Q: What does DFT (PBEsol) give for PtAlO4 (Cmmm)?
A: The polycrystalline P-wave velocity is 6.820 km s⁻¹, the polycrystalline transverse sound velocity is 3.651 km s⁻¹ and the elastic-constant Debye temperature T$_D$ is 565.4 K.

Task: estimate the PET-MAD-S 1.6 (machine-learned potential) result for ScTaAl$_4$ (F$\bar{4}$3m, No. 216).
Answer: polycrystalline P-wave velocity 6.794 km s⁻¹, polycrystalline transverse sound velocity 4.171 km s⁻¹ and elastic-constant Debye temperature T$_D$ 539.4 K

Task: estimate the HSE06 hybrid DFT result for MoSnPb (Ima2, No. 46).
Answer: polycrystalline P-wave velocity 4.651 km s⁻¹, polycrystalline transverse sound velocity 2.799 km s⁻¹ and elastic-constant Debye temperature T$_D$ 332.2 K

Task: estimate the PET-OMat-S (machine-learned potential) result for CaYIr$_4$ (F$\bar{4}$3m, No. 216).
Answer: polycrystalline P-wave velocity 4.450 km s⁻¹, polycrystalline transverse sound velocity 2.255 km s⁻¹ and elastic-constant Debye temperature T$_D$ 286.4 K

Q: What does PET-OMat-S (machine-learned potential) give for V$_6$ZnSb (Pm$\bar{3}$, No. 200)?
A: The polycrystalline P-wave velocity is 4.875 km s⁻¹, the polycrystalline transverse sound velocity is 1.488 km s⁻¹ and the elastic-constant Debye temperature T$_D$ is 207.5 K.

Task: estimate the DFT (PBEsol) result for YTiB4 (Pmmm, orthorhombic).
Answer: polycrystalline P-wave velocity 9.629 km s⁻¹, polycrystalline transverse sound velocity 6.170 km s⁻¹ and elastic-constant Debye temperature T$_D$ 933.2 K

Task: estimate the DFT (PBEsol) result for Ca$_4$Zn$_4$Si$_3$Ge (Imm2, No. 44).
Answer: polycrystalline P-wave velocity 5.500 km s⁻¹, polycrystalline transverse sound velocity 3.396 km s⁻¹ and elastic-constant Debye temperature T$_D$ 407.4 K

Q: What does PET-OMat-S (machine-learned potential) give for Cu$_2$P (Fm$\bar{3}$m, No. 225)?
A: The polycrystalline P-wave velocity is 5.351 km s⁻¹, the polycrystalline transverse sound velocity is 2.817 km s⁻¹ and the elastic-constant Debye temperature T$_D$ is 391.8 K.

Q: What does DFT (PBEsol) give for Hf$_2$SiGe (Pmn2$_1$, No. 31)?
A: The polycrystalline P-wave velocity is 4.944 km s⁻¹, the polycrystalline transverse sound velocity is 2.847 km s⁻¹ and the elastic-constant Debye temperature T$_D$ is 364.4 K.

Task: estimate the MACE-MPA-0 (machine-learned potential) result for Sr2HfAlO6 (Fm-3m).
Answer: polycrystalline P-wave velocity 6.213 km s⁻¹, polycrystalline transverse sound velocity 3.332 km s⁻¹ and elastic-constant Debye temperature T$_D$ 475.5 K

Q: What does MACE-MPA-0 (machine-learned potential) give for quaternary Heusler MnFeCoSi?
A: The polycrystalline P-wave velocity is 6.663 km s⁻¹, the polycrystalline transverse sound velocity is 3.870 km s⁻¹ and the elastic-constant Debye temperature T$_D$ is 576.3 K.

Task: estimate the DFT (PBEsol) result for Co$_2$MnAl (P4/mmm, No. 123).
Answer: polycrystalline P-wave velocity 7.035 km s⁻¹, polycrystalline transverse sound velocity 3.971 km s⁻¹ and elastic-constant Debye temperature T$_D$ 588.9 K

Q: What does EAM (force field) give for Mo$_6$PtAg (Pm$\bar{3}$, No. 200)?
A: The polycrystalline P-wave velocity is 5.851 km s⁻¹, the polycrystalline transverse sound velocity is 3.133 km s⁻¹ and the elastic-constant Debye temperature T$_D$ is 411.0 K.

Task: estimate the PET-MAD-S 1.6 (machine-learned potential) result for half-Heusler HfPtGe (F$\bar{4}$3m, No. 216).
Answer: polycrystalline P-wave velocity 4.187 km s⁻¹, polycrystalline transverse sound velocity 2.049 km s⁻¹ and elastic-constant Debye temperature T$_D$ 256.3 K

Q: What does HSE06 hybrid DFT give for K$_4$PdPtS$_4$ (Cm, No. 8)?
A: The polycrystalline P-wave velocity is 3.829 km s⁻¹, the polycrystalline transverse sound velocity is 1.978 km s⁻¹ and the elastic-constant Debye temperature T$_D$ is 225.2 K.

Q: What does MACE-MPA-0 (machine-learned potential) give for Cu$_7$Co (Fm$\bar{3}$m, No. 225) (remark: not the ground state)?
A: The polycrystalline P-wave velocity is 4.804 km s⁻¹, the polycrystalline transverse sound velocity is 2.428 km s⁻¹ and the elastic-constant Debye temperature T$_D$ is 355.1 K.

Q: What does DFT (PBEsol) give for rock-salt calcium monotelluride (Fm$\bar{3}$m, No. 225)?
A: The polycrystalline P-wave velocity is 4.088 km s⁻¹, the polycrystalline transverse sound velocity is 2.386 km s⁻¹ and the elastic-constant Debye temperature T$_D$ is 250.2 K.

Task: estimate the PET-OMat-S (machine-learned potential) result for BaAg$_4$La (F$\bar{4}$3m, No. 216).
Answer: polycrystalline P-wave velocity 2.613 km s⁻¹, polycrystalline transverse sound velocity 0.888 km s⁻¹ and elastic-constant Debye temperature T$_D$ 102.4 K

Task: estimate the MACE-MPA-0 (machine-learned potential) result for Co$_5$Al$_3$ (Im$\bar{3}$m, No. 229).
Answer: polycrystalline P-wave velocity 6.746 km s⁻¹, polycrystalline transverse sound velocity 3.781 km s⁻¹ and elastic-constant Debye temperature T$_D$ 556.4 K

Q: What does PET-OMat-S (machine-learned potential) give for Th3P4-type trititanium tetranitride?
A: The polycrystalline P-wave velocity is 7.052 km s⁻¹, the polycrystalline transverse sound velocity is 4.004 km s⁻¹ and the elastic-constant Debye temperature T$_D$ is 633.9 K.

Task: estimate the DFT (PBEsol) result for SrSi2-type barium silicide.
Answer: polycrystalline P-wave velocity 4.926 km s⁻¹, polycrystalline transverse sound velocity 2.846 km s⁻¹ and elastic-constant Debye temperature T$_D$ 323.3 K
Experimentally, BaSi2 (Pnma) has a longitudinal speed of sound of 4.1 km/s (measured sound velocity) and a Debye temperature of 260 K.

Task: estimate the DFT (PBEsol) result for ScPt2Si2 (C2/m).
Answer: polycrystalline P-wave velocity 5.055 km s⁻¹, polycrystalline transverse sound velocity 2.528 km s⁻¹ and elastic-constant Debye temperature T$_D$ 333.0 K

Q: What does DFT (PBEsol) give for RbKAuAs (Amm2, No. 38)?
A: The polycrystalline P-wave velocity is 2.479 km s⁻¹, the polycrystalline transverse sound velocity is 1.296 km s⁻¹ and the elastic-constant Debye temperature T$_D$ is 138.3 K.

Q: What does DFT (PBEsol) give for InAl$_5$As$_6$ (C222, No. 21)?
A: The polycrystalline P-wave velocity is 5.381 km s⁻¹, the polycrystalline transverse sound velocity is 3.004 km s⁻¹ and the elastic-constant Debye temperature T$_D$ is 347.0 K.